With DFT-r2SCAN, we obtain for ScCo3B (space group Pm-3m) an absolute value of eQV_zz/h at the cobalt nucleus of 74.4 MHz, a maximum cobalt nuclear quadrupole resonance (NQR) frequency of 15.9 MHz, a principal component of the electric field gradient at the boron site of 0.05 ×10²¹ V/m², a η of the EFG at B of 0.00, an absolute value of eQV_zz/h at the boron nucleus of 0.049 MHz and a maximum boron nuclear quadrupole resonance (NQR) frequency of 0.024 MHz.
Calculations on Ba5PbP2 (space group I4/mcm) with r2SCAN+rVV10 yield a second-order elastic constant C11 of 51.3 GPa, a second-order elastic constant C12 of 25.1 GPa, a second-order elastic constant C13 of 13.3 GPa, a second-order elastic constant C33 of 42.8 GPa, a second-order elastic constant C44 of 15.7 GPa and a second-order elastic constant C66 of 25.9 GPa.
With DFT-HSE06, we obtain for Li2CO3 (space group P63/mcm) a calculated VBM–CBM gap of 5.79 eV. Experiment gives Li2CO3 (C2/c) an optical gap of 7.5 eV (roughly, between 7.1 and 7.6 eV by the onset's assumed shape, at 295 K, by reflection electron energy loss spectroscopy).
With r2SCAN+rVV10, we obtain for C20H28MgNa2O26 (space group C2/m) a density-of-states mass of conduction electrons of 7.0 m₀, a 300 K effective density of conduction-band states NC of 4.6e+20 cm⁻³, an energy offset of the second conduction band from the first of 0.34 eV, a mh* of 4.5 m₀, a hole density-of-states effective mass of 8.3 m₀ and an effective density of states for holes at T = 300 K of 6e+20 cm⁻³.